Calculated properties

compound, symmetry, system, theory, remark, highest Γ-point phonon frequency [cm^-1], observed
TaZr2TiN2, Amm2, -, SevenNet-0 (machine-learned potential), without LO-TO splitting, 525, -
La₄Mg₃Ga, "R3̄m, no. 166", pressure: 1 GPa, r²SCAN, without LO-TO splitting, 212, -
8H-SiC, P63mc, +0.5% biaxial strain in the (0001) plane, r²SCAN, without LO-TO splitting, 958, "unstrained SiC (3-layer polytype, F-43m): highest zone-centre phonon = 795 cm⁻¹ (Raman)"
Ta₅Sn, "Cmmm, no. 65", -, HSE, without LO-TO splitting, 211, -